Experiment gives Lu2O3 (Ia-3) a Young's modulus of 204 GPa (powder, sonic resonance). Experiment gives Lu2O3 (Mn2O3 type, Ia-3) a shear modulus of 69.31 GPa (polycrystal, 293 K, 96% dense, resonance).
Task: estimate the DFT (PBEsol) result for A-type Lu2O3 in P-3m1.
Answer: G_Hill 49.35 GPa, VRH Young's modulus 134.5 GPa, elastic stiffness c11 272.2 GPa, elastic stiffness c12 156.9 GPa and elastic stiffness c13 111.0 GPa

Q: What does DFT (PBEsol) give for NaBiS2 (sodium bismuth sulfide) in I41/amd (-1% biaxial strain in the (001) plane)?
A: The harmonic mean of the directional hole effective masses is 0.114 m₀, the strain energy Es is 2.622 meV/atom and the average in-plane stress (tensile positive) is -1.744 GPa.

Task: estimate the DFT (PBEsol) result for a sheet of VMoS2Se2 (remark: doubtful).
Answer: vacuum work function 4.8 eV

Q: What does SevenNet-l3i5 (machine-learned potential) give for CaPbTi2O6 (calcium lead titanium oxide) in Pmm2?
A: The G_Hill is 34.61 GPa, the VRH Young's modulus is 88.29 GPa, the Poisson's ratio (Hill) is 0.275, the longitudinal wave velocity of the polycrystalline aggregate is 4.571 km/s, the shear sound speed (polycrystalline) is 2.545 km/s and the elastic Debye temperature θD is 353.1 K.

Task: estimate the HSE06@PBE result for LiYS2 in R-3m.
Answer: calculated smallest valence-to-conduction band gap at the same k-point 4.047 eV

As measured, CuMgSb (F-43m) has a volume of 19.55 Å³/atom (diffraction).
Task: estimate the PBE+D3 result for half-Heusler CuMgSb in F-43m.
Answer: cell volume per atom 19 Å³/atom

Q: What does DFT (PBE) give for an atomically thin sheet of ordered GeS0.5Se0.5 (+2% biaxial strain in its plane) (remark: doubtful: it relaxed to a cell whose proportions differ from the given one's by over 8%; without LO-TO splitting)?
A: The top zone-centre optical mode is 304 cm-1.

Q: What does DFT (PBEsol) give for the Co-Cu-Ni compound CoCu2Ni in Cm?
A: The mass per unit volume is 9.301 g/cm³, the average nearest-neighbour interatomic distance is 2.425 Å, the a-axis lattice constant is 8.210 Å, the b lattice parameter is 2.471 Å, the cell parameter along the c axis is 4.364 Å and the conventional unit-cell parameter β is 99.31 degrees.

Task: estimate the PBE+U result for the Cs-Rb-Eu-Bi compound CsRb2EuBi4 in Cmcm.
Answer: magnetic moment per atom 0.9 μ_B/atom

Task: estimate the PET-OMat-S (machine-learned potential) result for Hf3Ge3N8 in R3 (remark: doubtful: the cell is unstable against strain in DFT).
Answer: G_Hill 27.73 GPa, VRH Young's modulus 78.30 GPa, elastic stiffness c11 178.5 GPa, elastic stiffness c12 104.4 GPa, elastic stiffness c13 143.8 GPa and elastic stiffness c33 255.0 GPa

Q: What does DFT (PBE) give for the Ti-V-Zn compound TiVZn6 in P4/mmm?
A: The electronic density of states near the Fermi level (within about 0.2 eV) is 0.673 states/eV per atom, the G_Hill is 52.40 GPa, the VRH Young's modulus is 135.3 GPa, the elastic stiffness c11 is 144.8 GPa, the elastic stiffness c12 is 90.20 GPa and the elastic stiffness c13 is 88.59 GPa.

Task: estimate the revTPSS result for Co2PI in P-6m2.
Answer: electronic density of states near the Fermi level (within about 0.2 eV) 0.759 states/eV per atom and ⟨vF⟩ 3.063 10⁵ m/s

Q: What does rev-vdW-DF2 give for CdCoCl4 in C2/m (+2.4% biaxial strain in the (100) plane)?
A: The a-axis lattice constant is 11.37 Å, the b lattice parameter is 3.747 Å, the cell parameter along the c axis is 6.637 Å, the mass per unit volume is 3.755 g/cm³, the average nearest-neighbour interatomic distance is 2.494 Å and the minimum first-shell distance around Co is 2.453 Å.

Measurements on CuRh2O4 (I41/amd) find an ordered moment of 0.56 μB (for Cu, reduced by quantum fluctuations, at 4 K, by neutron diffraction, on a powder).
Task: estimate the revPBE result for CuRh2O4 in Fd-3m (-0.5% biaxial strain in the (001) plane).
Answer: largest local spin magnetic moment μ_spin 0.002 μB

Q: What does rev-vdW-DF2 give for NbFeO2Se2 in P2/m (spins ferromagnetic)?
A: The cell volume per atom is 16 Å³/atom.

Q: What does DFT (PBE) give for alpha-PbO2-type SnO2 (remark: doubtful)?
A: The harmonic mean of the directional hole effective masses is 2.324 m₀.

Q: What does PET-OMat-S (machine-learned potential) give for ordered Hf0.5Ti0.5Si2 in Amm2?
A: The bulk modulus K is 128 GPa.

Task: estimate the DFT (PBE) result for the Ta-W compound TaW3 in Ama2 (+1.5% uniaxial strain along [001]).
Answer: electronic density of states near the Fermi level (within about 0.2 eV) 0.647 states/eV per atom, strain energy Es 2.414 meV/atom and σ_uniaxial (tensile > 0) 3.257 GPa

Task: estimate the DFT (PBE) result for MgZnO2 in Cm (+4.5% uniaxial strain along [001], other dimensions held).
Answer: CBM effective mass 0.25 m₀

Q: What does r2SCAN meta-GGA give for a sheet of SnSSe?
A: The average in-plane Young's modulus of the sheet is 68.80 N/m.

When unstrained Ti4AlN3 (P63/mmc) is measured, the volume is 11.33 Å³/atom (diffraction).
Task: estimate the PET-OMAD-S+D3(BJ) (machine-learned potential) result for Ti4AlN3 (titanium aluminum nitride) in P63/mmc (+1% biaxial strain in the (0001) plane).
Answer: cell volume per atom 11 Å³/atom

Task: estimate the MACE-MPA-0 (machine-learned potential) result for SrPbRu2O6 in I-42m.
Answer: cell volume per atom 13 Å³/atom

Task: estimate the DFT (PBEsol) result for Sn2HfNbO6 (tin hafnium niobium oxide) in P4/mmm.
Answer: mass per unit volume 7.501 g/cm³, average nearest-neighbour interatomic distance 2.183 Å, a-axis lattice constant 4.063 Å, cell parameter along the c axis 8.110 Å and average distance from the Nb site to its 6 nearest neighbors 2.016 Å

Q: What does HSE06@PBE give for AuBr (gold bromide) in P42/ncm?
A: The calculated band gap Eg is 2.4 eV.